First-principles data

compound	symmetry	system	functional	volume [Å³ per atom]	expt.
WMo3Ta2	Cmmm	-	r2SCAN	16.3	-
GaIn3Se2S2	R3m	uniaxial [11-20] strain of +3%	HSE06+D3(BJ)	25.8	-
TiTaSi2P2	P4mm	-	r2SCAN	14.9	-
Zn3Sr2BaO6	C2	at a pressure of 6 GPa	r2SCAN	14.8	-
ZnHg2Mg2S5	R3m	biaxially strained by -0.75% in the (11-20) plane	PBEsol	22.8	-
iridium monoboride (IrB)	Pnma	-	HSE06	11.2	-
CuPd2Pt	Cmmm	-	PBEsol	14.0	-
SiC	Imm2	+2.25% biaxial strain in the (010) plane	GFN1-xTB (tight binding)	12.0	unstrained SiC (R3m): volume = 10.33 Å³/atom (diffraction)
CaSr3H8	I4/mmm	-	HSE06	15.8	-
In3GaAs4	P-3m1	-	PBEsol	21.8	-
CdPb2HgS3Se	Pm	-	HSE06	31.0	-
AlIn2ScN4	P2/m	-	TM	11.3	-
wolframite indium tantalate	-	-	vdW-DF3-opt1	12.1	volume = 11.98 Å³/atom (diffraction)
SrAgGa3	Fmm2	-	r2SCAN+D4	21.0	-
SnHg3S2Te2	P3m1	at a pressure of 6 GPa	r2SCAN	28.6	-
InGaAl2P2Sb2	Pm	-	PBEsol	25.6	-